Q: What does HSE give for SnBiSe3 in P21/m (remark: doubtful: it includes the strain energy of another functional's geometry)?
A: The formation energy per atom is -0.33 eV per atom.

Task: estimate the GGA-PBEsol result for CrFe2Ru in I-4m2, no. 119 (remark: doubtful).
Answer: V/N 11.4 A^3/atom

Q: What does GGA-PBEsol give for BaSrIn2Sn2H2 in Pm, no. 6 (1/1 superlattice)?
A: The formation energy per atom is -0.47 eV per atom.

Q: What does r²SCAN give for V4InGaC2 in P-6m2, no. 187 (3/3 superlattice)?
A: The ρ is 6.828 g cm⁻³, the average nearest-neighbor distance is 2.216 Å, the unit-cell edge length a is 2.968 Å, the unit-cell parameter c is 39.43 Å, the average distance between Ga and its 12 nearest neighbours is 2.829 Å and the average distance between In and its 12 nearest neighbours is 2.937 Å.

Q: What does mBJ give for Zn2HfSnO6 in R3, no. 146 (1/1 superlattice)?
A: The effective mass of electrons is 0.40 m_e.

Task: estimate the GGA-PBEsol result for LiBaCaCuO4 in Pmm2, no. 25 (2/2 superlattice).
Answer: formation energy per atom -1.97 eV per atom

Task: estimate the r²SCAN result for Ti2Nb2C3 in C2/m.
Answer: electronic density of states near the Fermi level (within about 0.4 eV) 0.378 states/eV per atom

Q: What does PET-OMAD-S (machine-learned potential) give for ordered ZrTe0.5Se0.5 in Pmc2_1, no. 26 (1/1 superlattice)?
A: The Debye temperature from elastic constants is 295.5 K.

Task: estimate the rSCAN result for PdCuTe4 in P2/m, no. 10.
Answer: electronic density of states near the Fermi level (within about 0.4 eV) 0.502 states/eV per atom

Task: estimate the r²SCAN result for Au3CuIn in P3m1, no. 156.
Answer: unit-cell edge length a 4.503 Å, unit-cell parameter c 5.509 Å, ρ 13.20 g cm⁻³, average nearest-neighbor distance 2.679 Å and average distance between Cu and its 11 nearest neighbours 2.943 Å

Q: What does GGA-PBEsol give for FeNiGe2 in P6/mmm, no. 191 (1/1 superlattice)?
A: The formation energy per atom is -0.24 eV per atom.

Q: What does PET-OMat-S+D3(BJ) (machine-learned potential) give for RbAlP in C2/m?
A: The V/N is 25.1 A^3/atom.

Q: What does r²SCAN give for L12 TiAl3 in Pm-3m?
A: The electronic density of states near the Fermi level (within about 0.4 eV) is 0.525 states/eV per atom.

Q: What does OFR2 give for Sc2NiPd in P4/mmm (3 + 3 superlattice) (remark: doubtful: it includes the strain energy of another functional's geometry)?
A: The formation energy per atom is -0.68 eV per atom.

As measured, WN2 (R-3m) has a volume of 13.18 Å³/atom (diffraction).
Task: estimate the r²SCAN result for WN2 in P-6m2, no. 187.
Answer: V/N 9.6 A^3/atom

Task: estimate the HSE06+D3 result for a nanosheet of GeP (2L, θ = 180°, P atop Ge).
Answer: calculated energy gap 1.39 eV